[HSE] r-BN (R3m), sheet, 2 layers (remark: doubtful): electron affinity = 0.84 eV [lab value: BN (cubic, F-43m): electron affinity = -0.3 eV]
[HSE03] Bi2Te3 (R-3m, No. 166), two-dimensional structure, layer count 2: electron affinity = 4.38 eV [lab value: Bi2Te3 (R-3m): electron affinity = 5.2 eV]
[r²SCAN] TiSnS4 (P2/m, No. 10), two-dimensional structure, 1L: electron affinity = 6.37 eV
[HSE] CdMnTe2(11-20) surface (P3m1, No. 156), d_slab = 4.5 Å (remark: not the ground state): electron affinity = 3.14 eV
[WC] TlI, film, in (110) orientation,, ≈15 Å thick, Tl → In substitution at the outermost Tl sites: electron affinity = 4.15 eV
[r²SCAN] Nb2O5(0 1 0) surface (Pmmn, No. 59), d_slab = 12.9 Å: electron affinity = 4.31 eV [lab value: Nb2O5 (phase not stated): electron affinity = 4.33 eV]
[rSCAN] Hf3SSe5 (R3, No. 146), two-dimensional structure, 1L: electron affinity = 4.99 eV
[TPSS] quartz-type GeO2(0001) surface, d_slab = 5.7 Å: electron affinity = 5.71 eV
[HSE06@PBE] Ga2AlP3 (I-4m2), (100) surface, 7.7 Å film: electron affinity = 3.96 eV
[HSE06@PBE] 2H-MoTe2 (P6_3/mmc, No. 194), two-dimensional structure, layer count 3: electron affinity = 3.59 eV [lab value: MoTe2 (P63/mmc): electron affinity = 4.14 eV (film, 5.6 nm, UPS valence edge combined with the Tauc gap)]
[DFT-LDA] Ti2N2ClBr (R3m, No. 160), two-dimensional structure, layer count 3 (remark: doubtful): electron affinity = 5.18 eV
[PW91] Li3PS4(1 0 0) surface (I-42m, No. 121), d_slab = 11.1 Å: electron affinity = 3.15 eV
[r²SCAN] SnS (Pnma), (010) surface, 4.0 Å film: electron affinity = 3.87 eV [lab value: SnS (Pnma): electron affinity = 3.65 eV (single crystal, 300 K, XPS and IPES)]
[HSE06@PBE] In3P2As(1 0 0) surface (Imm2, No. 44), d_slab = 6.3 Å: electron affinity = 4.39 eV
[GGA-PBE] GeSiO4(1 1 0) surface (C222_1, No. 20), d_slab = 5.1 Å: electron affinity = 4.33 eV
[HSE] MgTaNbO6 (P-421m), (100) surface, 9.5 Å film: electron affinity = 4.76 eV
[PW91] MgTe, film, in (11-20) orientation,, film thickness ~9 Å: electron affinity = 3.11 eV
[PBE+D3(BJ)] Sb2STe2 (R3m, No. 160), two-dimensional structure, 1L (remark: doubtful): electron affinity = 3.93 eV
[HSE06@PBE] zircon-type HfSiO4(1 1 0) surface, d_slab = 4.7 Å: electron affinity = 3.33 eV
[r²SCAN] MgZnTe2 (R3m), (11-20) surface, 6.6 Å film: electron affinity = 3.40 eV
[DFT-LDA] GeSi3(1 1 0) surface (Pmma, No. 51), H-terminated 6.9 Å slab: electron affinity = 3.74 eV
[r²SCAN] tetragonal MgH2(0 0 1) surface, d_slab = 18.0 Å: electron affinity = 1.64 eV
[r²SCAN] beta-PbO (Pbcm, No. 57), two-dimensional structure, layer count 3: electron affinity = 2.27 eV
[rev-vdW-DF2] Hf2TiS3Se3 (Cm, No. 8), two-dimensional structure, layer count 2: electron affinity = 5.60 eV
[GGA-PBEsol] monoclinic AlGaO3(1 0 0) surface (C2/m, No. 12), d_slab = 11.8 Å: electron affinity = 3.93 eV
[rev-vdW-DF2] Sn2Ge2SeS3, two-dimensional structure (remark: doubtful): electron affinity = 4.19 eV
[PBE+D3] AgAlS2(11-20) surface (P3m1, No. 156), d_slab = 15.7 Å: electron affinity = 4.14 eV
[optB88-vdW] HfGeO4(1 0 0) surface (Cmmm, No. 65), d_slab = 6.5 Å: electron affinity = 6.51 eV
[HSE] In2S3(11-20) surface (R-3, No. 148), d_slab = 9.7 Å: electron affinity = 5.03 eV
[DFT-LDA] PbSnO2 (P4mm, No. 99), two-dimensional structure, layer count 2 (remark: doubtful): electron affinity = 2.37 eV
[r²SCAN] cubic SnTe(1 1 0) surface, d_slab = 9.1 Å: electron affinity = 3.90 eV [lab value: SnTe (Fm-3m): electron affinity = 4.2 eV (8e+20 carriers per cm³, from Al-Al2O3-SnTe junction, tunnelling)]
[HSE06@PBE] In3GaSe4 (Cm, No. 8), two-dimensional structure, layer count 2 (remark: doubtful): electron affinity = 4.21 eV